Calculated properties

RPBE predicts that KNaO6Sb2 in #146 has a calculated electronic band gap of 2.59 eV.
SevenNet-l3i5 (machine-learned potential) predicts that C2Cs2Pt in #164 has a V/N of 30.2 A^3/atom. Measurements on C2Cs2Pt (P-3m1) find a volume of 28.71 Å³/atom (diffraction).
PBEsol gives a B dopant on a Si site (BSi) in O4SiTi in #150 (1 out of 6) a lattice parameter a of 5.169 angstrom, a c of 9.201 angstrom, a mean dopant–neighbour distance over the 4 closest atoms of 1.456 angstrom and an atomic volume change ΔΩ/Ω_0 of -5.392 %.
r2SCAN+D3(BJ) gives S4SnZr in #10 (remark: doubtful: the gap is so narrow that the bands may be inverted) a hole eff. mass (directional harmonic avg.) of 0.643 mₑ.
r2SCAN gives the (010) surface of β-NaFeO2-type InLiSe2 (t_film = 4.2 Å) a γ_surf of 0.40 J/m2.
HSE06@PBE gives a (110)-oriented slab of InSb (with a thickness of about 9 Å) an E_vac − E_VBM of 4.84 eV.
MACE-MPA-0 (machine-learned potential) gives a C dopant on a Ge site (CGe) in GePb in #216 (1 out of 16) a substitution energy of 2.62 eV.
r2SCAN+rVV10 predicts that Cl12CsSn2Tl3 in #115 (remark: doubtful) has a hole eff. mass (directional harmonic avg.) of 1.440 mₑ.
HSE06@PBE gives a neutral W-on-Te antisite (WTe) in O6TeW in #148 (biaxially strained by +1% in the (0001) plane (ordered-cell indices), supercell of 32 atoms) a calculated largest E_g near the Fermi energy of 3.004 eV and a calculated energy gap between occupied and unoccupied states of 3.004 eV.
MACE-MPA-0 (machine-learned potential) gives ordered AlP0.6Sb0.4 in #5 an enthalpy of formation of -0.41 eV atom⁻¹.
PBEsol gives Co substituting for Cr in CuCrS2 in R3m (under +3% of biaxial strain in the (0001) plane, 14.3% Co) a total magnetic moment per cell of 18 Bohr magnetons and a maximum spin magnetic moment on a single atom of 2.835 Bohr magnetons.
LDA predicts that a nanosheet of FeMnSSe in #25 (number of layers: 2) (remark: doubtful: the cells may be in different spin or electronic states, so their differences needn't come from the stated change) has a WF of 4.83 eV.
PBE predicts that As substituting for O in β-TaNO in P21/c (1 in 8) has a substitution energy of 8.34 eV.
PBE gives Sn2C3Si7 in Cm a V/N of 16.0 A^3/atom.
r2SCAN predicts that a neutral O interstitial in RuTe2 in Pa-3 (24-atom cell) has a near-Fermi-level density of states (DOS, window half-width ≈ 0.4 eV) of 0.079 states/eV per atom.
LDA gives the (11-20) surface of Al2NP in #156 (t_film = 7.0 Å) an electron affinity of 3.94 eV.